Calculated properties

MACE-MPA-0 (machine-learned potential) predicts that GeO₄Pt₃ (Cm) (remark: doubtful: it includes the strain energy of another functional's geometry) has a ΔE_f of -0.32 eV/atom.

SevenNet-l3i5 (machine-learned potential) gives ordered Sr₀.₅Ca₀.₅FeO₃ (P4/mmm) (ε_biax = +1.5% in the (100) plane) a strain energy E_s of 3.418 meV per atom and a mean in-plane stress (negative in compression) of 3.098 GPa.

MACE-MPA-0+D3(BJ) (machine-learned potential) gives PbSiN2 (P3m1) (-1% biaxial strain in the (0001) plane) a strain energy E_s of 2.607 meV per atom and a mean in-plane stress (negative in compression) of -2.684 GPa.

GGA-PBE predicts that MoNbO₈V₂ (Cmmm) has an average DOS within approximately ±0.4 eV of the Fermi level of 0.503 states/eV per atom, a spin polarization P close to the Fermi level of 58.09 % and a largest local spin magnetic moment μ_spin of 1.408 μ_B.

PBE+D3(BJ) predicts that IrO₄Pt (P-3m1) (ε_biax = -1.6% in the (0001) plane) has a perpendicular strain ε_⊥ along the (0001) normal of 1.808 %.

GGA-PBEsol gives AsMgO₆V (Cm) (+1.5% [001] uniaxial strain, lateral dimensions fixed) a CBM effective mass of 2.83 m0.

LDA gives B₃InN₄ (P-6m2) an average DOS within approximately ±0.2 eV of the Fermi level of 0.075 states/eV per atom.

Stillinger-Weber (force field) gives ordered Cd₀.₇₅Hg₀.₂₅Te (P-43m) (ε_biax = +2% in the (001) plane) a volume of 34.5 Å³/atom.

When NaO3Ta (perovskite type, Pnma) is measured, the density is 7.119 g/cm³ (X-ray cell volume). GGA-PBEsol gives NaO₃Ta (R-3) a density of 6.542 g/cm3, an average nearest-neighbor distance of 2.001 angstrom, a lattice constant a of 5.321 angstrom, a unit cell dimension c of 15.65 angstrom and an average distance from the Ta site to its 6 nearest neighbors of 1.995 angstrom.

r²SCAN gives O₆PbSn₂Sr (P4/mmm) a bulk modulus of 169 GPa.

In the lab, Ga0.75Al0.25As (alloy, F-43m) shows a band gap of 1.81 eV (film, 300 K, direct, reflectivity). GGA-PBEsol gives Ga3AlAs4 (I-42m) a computed E_g of 0.75 eV.

HSEsol gives a two-dimensional structure of MoSe₂ a computed E_g of 2.12 eV.

MACE-MPA-0 (machine-learned potential) gives GeHfO₄ (P-42₁m) (remark: without LO-TO splitting) a top zone-centre optical mode of 780 cm^-1.

When Si2Sr (I41/amd) is measured, the formation enthalpy is -120.9 kJ/mol (298 K, Knudsen effusion mass spectrometry and weight loss). optB88-vdW predicts that Si₂Sr (I4/mmm) has a ΔE_f of -0.06 eV/atom.

GGA-PBEsol gives Ga₂GeMgN₄ (Pmm2) (ε_biax = -1% in the (001) plane) a volume of 11.5 Å³/atom.

GGA-PBE predicts that SrCaFeBiO6 (F-43m) (on the lattice of BaCaFeBiO6) has a magnetization M of 0.29 μB per atom.

LDA gives Pb2SSe (P4/mmm) (-2.4% biaxial strain in the (110) plane) a strain energy E_s of 18.01 meV per atom and a mean in-plane stress (negative in compression) of -4.807 GPa.

GGA-PBEsol predicts that spinel-type AlFe₂O₄ (remark: doubtful) has an average DOS within approximately ±0.4 eV of the Fermi level of 0.399 states/eV per atom and a spin polarization P close to the Fermi level of -80.05 %.

GGA-PBEsol predicts that ordered ScMg₀.₅Cd₀.₅InO₄ (Pm) (remark: doubtful) has a hole effective mass m_h* harmonically averaged over directions of 3.266 m0.

GLLB-SC predicts that AlB₂N₃ (Cmc2₁) (external pressure of 16 GPa) has a CBM effective mass of 0.87 m0.

GGA-PBE predicts that KMgSb (P4/nmm) has a lowest zone-centre optic mode frequency (negative when imaginary) of 73.41 cm^-1.

PBE+D3(BJ) predicts that Br₃CsCu₂ (Cmcm) (+1% uniaxial strain parallel to [010]) has a hole effective mass m_h* harmonically averaged over directions of 1.988 m0.

GFN1-xTB (tight binding) predicts that AlB₄N₅ (R3m) has an isotropic shear modulus μ (Hill approximation) of 211.0 GPa, a Hill-averaged Young's modulus of 510.2 GPa, a C11 of 613.0 GPa, a C12 of 134.8 GPa and a C13 of 120.1 GPa.

optB88-vdW gives MoSeTe (P-6m2) a volume of 23.7 Å³/atom.

PW91 predicts that AsW (I4₁md) (using the TaAs cell parameters) has an average DOS within approximately ±0.2 eV of the Fermi level of 0.707 states/eV per atom and an average electron speed at the Fermi level of 3.699 10⁵ m/s.

GGA-PBEsol gives AgF₂Li (Pmn2₁) a computed E_g of 1.13 eV.

HSE06 predicts that ordered Hf₀.₅Zr₀.₅SiO₄ (I-4m2) has a computed E_g of 6.48 eV.

GGA-PBEsol predicts that paraelectric LiNbO₃ (ε_biax = -4.5% in the (0001) plane) has a perpendicular strain ε_⊥ along the (0001) normal of 3.832 %.

PET-OMat-S (machine-learned potential) gives layered hexagonal NSc an isotropic shear modulus μ (Hill approximation) of 75.04 GPa, a Hill-averaged Young's modulus of 193.6 GPa and a ν (Hill average) of 0.290.

CHGNet 0.3.0 (machine-learned potential) predicts that NaSbTe₂ (R-3m) (+3.6% uniaxial strain parallel to [0001]) has a volume of 32.4 Å³/atom.

PET-OMat-S (machine-learned potential) predicts that Si₂TaTi (R-3m) has a bulk modulus of 127 GPa.

PBE+D3(BJ) predicts that GeSSe (P-3m1) has a C33 of 33.48 GPa, a C44 of 10.39 GPa and a ν (Hill average) of 0.275.